antimonselite (Sb2Se3): theory against experiment

Formation energy. Calculations give -0.287 eV/atom with r2SCAN, -0.27 eV/atom with the RPA on formation and cohesion (on r²SCAN's orbitals), -0.301 eV/atom with SevenNet-0+D3(BJ) (machine-learned potential), -0.281 eV/atom with r²SCAN+rVV10, corrected for spin-orbit coupling, -0.26 eV/atom with PET-OMat (a learned potential that was trained on PBE), at its own relaxed structure and not DFT's, -0.261 eV/atom with PBE, -0.27 eV/atom with PBE0, -0.284 eV/atom with HSE06+D3(BJ), -0.268 eV/atom with HSE06, -0.246 eV/atom with LDA, -0.262 eV/atom with BEEF-vdW, with its ensemble's spread, -0.257 eV/atom with PBEsol, -0.247 eV/atom with rVV10 and -0.254 eV/atom with vdW-DF-cx. Experiment gives -128 kJ/mol, or -0.265 eV per atom (formation enthalpy, at 298.15 K, by direct synthesis calorimetry) and -127.9 kJ/mol, or -0.2651 eV/atom (formation enthalpy, powder, 298.15 K, direct-synthesis block calorimetry).

Direct gap. Calculations give 0.77 eV with PBEsol, 1.64 eV with TASK, on the r²SCAN+rVV10 structure, 1.33 eV with LAK, on the r²SCAN+rVV10 structure, 3.64 eV with CAM-B3LYP, on the r²SCAN+rVV10 structure, 1.03 eV with SOGGA11, 0.80 eV with PBE, 0.74 eV with LDA, 1.69 eV with GLLB-SC, on the r²SCAN+rVV10 structure, 1.49 eV with GW (G₀W₀@r²SCAN), 0.79 eV with rev-vdW-DF2, 1.19 eV with r2SCAN, 2.13 eV with r²SCAN0, on the r²SCAN+rVV10 structure, 1.44 eV with HSE06 and 1.49 eV with GW (G₀W₀@HSE06). In the lab it is 1.22 eV (smallest direct gap).

Band gap. Calculations give 2.11 eV with PBE0, 0.93 eV with OFR2, 1.38 eV with HSEsol, 1.46 eV with GW (G₀W₀@HSE06), 1.47 eV with GW (G₀W₀@r²SCAN), 1.25 eV with RS-DDH, 1.14 eV with r2SCAN, 0.77 eV with PBEsol, 1.61 eV with r²SCANh, 1.09 eV with r²SCAN+D3(BJ), 1.49 eV with evGW0, on the r²SCAN+rVV10 structure, 0.77 eV with PBE+D3(BJ), 1.40 eV with HSE06 and 0.73 eV with LDA. Experiment gives 1.2 eV (orthorhombic, 0 K, approximate) and 1.15 eV.

Electronic dielectric constant. Calculations give 23.5 with revPBE+D3, 21.4 with PBEsol, 14.5 with r²SCAN, on the r²SCAN+D4 structure, 15 with r²SCAN, on the r²SCAN+rVV10 structure, 14.94 with r2SCAN, 21.5 with PBE+D3, 10.3 with r²SCAN+rVV10 shifted to the HSE06 gap, 14.9 with r²SCAN+rVV10 with independent particles and G0W0's gap, on the r²SCAN+rVV10 structure, 14.95 with r²SCAN+rVV10 and r²SCAN, 16.6 with r²SCAN+rVV10 with independent particles and r²SCAN+rVV10's gap, on the r²SCAN+rVV10 structure, 10.1 with r²SCAN and r²SCAN+rVV10, 15.5 with PBE, 15.2 with r²SCAN+rVV10 with independent particles and HSE06's gap, on the r²SCAN+rVV10 structure and 23.7 with LDA. Measurements give 14.5 (Sb2S3 type, single crystal, in the basal plane, 90 K, infrared reflectivity) and 13.7 (in the basal plane).

Pressure slope of the gap. Calculations give -88 meV/GPa with r²SCAN+rVV10. Measurements give -140 meV/GPa.